Compound  Symmetry  System  observed  Method  Remark  Result
Al2GaInN4  Pm  -  -  DFT-LDA  doubtful: it includes the strain energy of another functional's geometry  enthalpy of formation -1.0 eV atom⁻¹
FeCo(010)  Cmmm  16.2 Å film  -  PET-OMat-S (machine-learned potential)  -  surface energy σ 2.3 J m⁻²
Sn4Pt(001)  Ccce  6.5 Å film  Sn4Pt (orthorhombic Sn4Pt, Ccce): work function 4.7 eV (film, (010) face, photoemission secondary electron cut-off)  DFT (PBE)  -  E_vac − EF 4.1 eV
WSSe  P-3m1  -  -  PBE+D3(BJ)  -  average electron effective mass 0.49 m_e
norsethite MgBaC2O6(11-20)  R-3m  7.6 Å film  -  r2SCAN meta-GGA  -  valence band maximum below the vacuum level 6.7 eV
reidite (ZrSiO4)  I41/a  -  a = 4.776, c = 10.62 Å (diffraction), density 5.16 g/cm³ (reidite, scheelite type)  DFT (PBE)  -  a-axis length 4.770 angstrom; length of lattice vector c 10.63 angstrom; D_calc 5.036 g/cm3; mean distance to the closest neighbouring atom 1.747 angstrom; smallest interatomic separation 1.666 angstrom
SnSiO4  C2  -  -  DFT (PBE)  -  VRH shear modulus G 14.03 GPa; E_VRH 33.37 GPa; ν_VRH 0.190; vL (polycrystal) 3.495 km/s; isotropic aggregate VS 2.163 km/s
BaSrHf2O6  Imm2  -  -  MACE-MPA-0 (machine-learned potential)  -  highest phonon frequency at q = 0 for the cell used in the calculation 768.2 1/cm
Hf3S5Se  R3  2D form, 2 layers  bulk Hf3S5Se (alloy, P-3m1): band gap 1.73 eV (300 K, optical absorption edge)  DFT (PBEsol)  -  calculated direct band gap 1.521 eV
WC-type vanadium nitride(11-20)  -  5.4 Å film  -  DFT (PBEsol)  -  mean distance to the closest neighbouring atom 1.944 angstrom; z_max − z_min of the slab's atomic positions 3.858 angstrom; smallest interatomic separation 1.888 angstrom
half-Heusler RuTaSb  -  neutral Ta(Sb), 24-atom cell  -  HSE06@PBE  -  calculated largest gap near EF 0.886 eV; calculated highest occupied to lowest unoccupied eigenvalue gap 0.886 eV
CuPdP  P-62m  S(P) (9-fold site), 11.1% S  -  DFT (PBE)  -  density of states N(E) averaged over approximately EF ± 0.4 eV 0.419 states/eV per atom
Ti2CuS4  I4_1/amd  Al(Cu), 1 in 4  -  DFT (PBEsol)  -  a-axis length 7.008 angstrom; length of lattice vector c 9.909 angstrom; mean dopant–neighbour distance over the 4 closest atoms 2.248 angstrom; volume change per atom 1.101 %
VTiO4  I-4m2  -  -  DFT (PBEsol)  -  density of states N(E) averaged over approximately EF ± 0.4 eV 0.444 states/eV per atom; spin polarization near the Fermi level 85.01 %; largest on-site spin moment 0.735 μ_B
Ga3PAsSb(11-20)  P3m1  4.1 Å film  -  WC  doubtful: it includes the strain energy of another functional's geometry  surface energy σ 0.5 J m⁻²
Lu2Si2O7  C2/m  -  volume 12.51 Å³/atom (293 K, diffraction)  DFT (PBEsol)  -  volume per atom 13 A^3/atom